| Formula | Symmetry | Case | observed | Method | Remark | Debye temperature from elastic constants [K] |
|---|---|---|---|---|---|---|
| LaNbO₄ | P2/c | in the unit cell of YNbO₄ | - | r2SCAN | - | 477.2 |
| B₃AlP₂As₂ | Cm | - | - | PET-OMat-S (machine-learned potential) | - | 620.2 |
| ordered In₀.₅Ga₀.₅As₀.₅Sb₀.₅ | Pmm2 | - | - | PBEsol | - | 242.0 |
| InGa₂As₃ | P3m1 | - | - | r2SCAN | - | 302.7 |
| Ca2Mn2N | P4/mmm | - | - | PET-OMat-S (machine-learned potential) | - | 342.7 |
| wurtzite CdS | P63mc | - | Debye temperature 215 K (wurtzite, calorimetric, low-temperature limit) | PBEsol | - | 217.9 |
| NaLiHg | P6̄m2 | - | - | PBE | - | 140.6 |
| HfTaGe2 | P4/mmm | - | - | r2SCAN | - | 312.9 |
| wurtzite AlN | P6₃mc | - | Debye temperature 1150 K (wurtzite) | PBEsol | - | 915.6 |
| YAl₄N₅ | I4/m | - | - | PBE | - | 796.8 |
| ordered InP₀.₂₅As₀.₂₅Sb₀.₅ | Cm | - | - | MACE-MPA-0 (machine-learned potential) | - | 196.2 |
| wurtzite BP | - | - | BP (F-43m): Debye temperature 982 K | BLYP | - | 1060 |
| LiAgCl₂ | R3m | - | - | PBEsol | - | 137.4 |
| LiCaP | P6̄2m | - | - | AM05 | - | 532.7 |
| Si₂N₂O | Imm2 | - | - | PBE | - | 814.0 |
| zinc-blende CuCl | F-43m | - | Debye temperature 179 K | MACE-MPA-0 (machine-learned potential) | - | 186.9 |
| AlGa₂PAs₂ | Imm2 | - | - | PET-OMAD-S (machine-learned potential) | - | 350.1 |
| 2H-CuScO₂ | P6₃/mmc | - | - | PBEsol | - | 455.1 |
| ordered Zr₀.₅Hf₀.₅N | P4/mmm | - | - | r2SCAN | - | 574.1 |
| SrCu₂S₂ | I4/mmm | - | - | AM05 | - | 317.9 |
| fluorite-type LuH₂ | - | - | Debye temperature 361 K | PBEsol | - | 395.2 |
| ordered SnGe₀.₅Si₁.₅N₄ | Pm | - | - | SevenNet-l3i5 (machine-learned potential) | - | 502.5 |
| bcc Fe | - | - | Debye temperature 470 K (α, bulk) | PBE | doubtful | 441.6 |
| GeSi₂C₃ | P6₃mc | - | - | r2SCAN | - | 988.5 |